Computed values

## wurtzite InN (P6₃mc)
PBE results
average volume per atom: 16.1 Å³/atom
expt.: volume = 15.39 Å³/atom (diffraction)

## monoclinic CuInO₈W₂ (C2/c)
PBE results
average volume per atom: 12.0 Å³/atom
expt.: volume = 11.68 Å³/atom (diffraction)

## monoclinic B₄Fe₃Os (Pm)
PET-OMat-S (machine-learned potential) results
average volume per atom: 8.6 Å³/atom

## HfTiSi4 (F222)
PBE results
average volume per atom: 15.3 Å³/atom

## cubic TaTi (Pm3̄m)
EAM (force field) results
average volume per atom: 17.8 Å³/atom

## monoclinic Al₂MoN₆W₃ (Cm)
PET-OMat-S (machine-learned potential) results
average volume per atom: 9.9 Å³/atom

## TaIrTe4 (Pmn21)
PBE+D3(BJ) results
average volume per atom: 25.3 Å³/atom

## trigonal CdS₂SeZn₂ (P3m1)
PET-OMat-S+D3(BJ) (machine-learned potential) results
average volume per atom: 22.3 Å³/atom

## CaZn3F8 (Pm-3m)
PBEsol results
average volume per atom: 11.1 Å³/atom

## monoclinic HfSSe (P2₁/m)
PET-OMat-S+D3(BJ) (machine-learned potential) results
average volume per atom: 23.1 Å³/atom

## tetragonal BaO₆SrZr₂ (I4mm)
PBE results
average volume per atom: 14.9 Å³/atom

## triclinic AsGa₃InP₃ (P1)
MACE-MPA-0 (machine-learned potential) results
average volume per atom: 23.0 Å³/atom